Simulation summary

[DD-r2SCANH+SOC] potassium scandium fluoride (KSc2F7) (space group #65): calculated band gap = 11.98 eV
[r2SCAN+D3(BJ)] CB4Cl6O (space group #160): calculated band gap = 4.48 eV
[evGW0@r2SCAN] wurtzite beryllium telluride: calculated band gap = 3.36 eV; vs lab value: BeTe (F-43m): band gap = 2.8 eV
[hybrid DFT (HSE06)] Ge5SnS5Te (space group #156): calculated band gap = 0.41 eV
[hybrid DFT (HSE06)] rubidium magnesium cadmium arsenide (Rb2MgCdAs2) (space group #115): calculated band gap = 1.16 eV
[hybrid DFT (HSE06)] indium gallium aluminum phosphide (In2GaAlP4) (space group #6), uniaxial ε_[010] = -3%, ε⊥ = 0: calculated band gap = 1.66 eV; vs lab value: unstrained Al0.25Ga0.25In0.5P (alloy, F-43m): band gap = 2.25 eV (disordered alloy, at direct-indirect crossover composition)
[hybrid DFT (HSE06)] stannite AZTS: calculated band gap = 1.44 eV
[DFT (PBEsol)] Li-Cd-In compound Li2CdIn (space group #216), lattice parameters set to Li2IrIn values: calculated band gap = 0.00 eV
[DFT (PBEsol)] Cu-Ga-Sn compound CuGaSn (space group #129): calculated band gap = 0.00 eV
[DFT (r2SCAN)] BaRh3Ge2 (space group P6/mmm): calculated band gap = 0.00 eV
[DFT (PBEsol)] Ba2RhPd (space group R3m): calculated band gap = 0.00 eV
[M11] Pb2MgSSe2 (space group #44), uniaxial ε_[100] = +1.5%, ε⊥ = 0: calculated band gap = 5.41 eV
[PBEsol+D3(BJ)] InGaNSb (space group #31): calculated band gap = 0.00 eV
[LDA (VWN)] titanium niobium carbide (Ti2Nb4C3) (space group #164): calculated band gap = 0.00 eV
[DFT (PBEsol)] AlB5N6 (space group P3m1), at 10 GPa: calculated band gap = 2.90 eV
[DFT (r2SCAN)] Ag2CdSiO4 (space group I-42m): calculated band gap = 0.48 eV
[PBE0] Cs2CuAuI6 (space group I4/mmm): calculated band gap = 2.13 eV
[HISS] beta-tungsten diphosphide, (001)-plane biaxial strain: +2%: calculated band gap = 0.00 eV; vs lab value: unstrained WP2 (Cmc21): band gap = 0 eV (a metal, no gap)
[GW (G₀W₀@r2SCAN)] RbTaF6 (rubidium hexafluorotantalate(V)) (space group #225), uniaxial ε_[111] = +3%, ε⊥ = 0: calculated band gap = 11.38 eV
[HISS] Hf-Al compound Hf5Al (space group #65): calculated band gap = 0.00 eV
[HISS] scheelite strontium tungsten oxide (space group #88), uniaxial ε_[110] = +1.5%, ε⊥ = 0: calculated band gap = 6.83 eV
[M06-SX] calcium gallium selenide (Ca2Ga2Se5) (space group #164): calculated band gap = 1.18 eV
[hybrid DFT (HSE06)] hafnium manganese phosphide (HfMn3P2) (space group #107), lattice parameters set to HfTi3P2 values: calculated band gap = 0.00 eV
[DFT (r2SCAN)] GaSc4N5 (space group I4/m): calculated band gap = 0.96 eV
[HISS] Nb-Rh-Co compound NbRhCo4 (space group #216): calculated band gap = 0.00 eV
[rVV10] SbF3 (space group Ama2), at 1 GPa (remark: doubtful: it relaxed to a cell whose proportions differ from the given one's by over 8%): calculated band gap = 4.53 eV; vs lab value: SbF3 (Ama2) at ambient pressure: optical gap = 4.3 eV (UV-vis-NIR absorption edge)
[HSEsol] scandium oxide (Sc2O) (space group #186): calculated band gap = 0.00 eV
[hybrid DFT (HSE06)] Mg2OS (space group #8): calculated band gap = 3.33 eV
[hybrid DFT (HSE06)] SrCa2As2 (space group P-3m1), -2.4% biaxial strain in the (0001) plane: calculated band gap = 2.35 eV
[HSE06+D3(BJ)] HfSeTe (space group #156), under 1.5 GPa pressure: calculated band gap = 0.00 eV
[TM] Ge3Si11 (space group R3m): calculated band gap = 0.51 eV
[hybrid DFT (HSE06)] Sc2PbSnO6 (space group R3): calculated band gap = 3.56 eV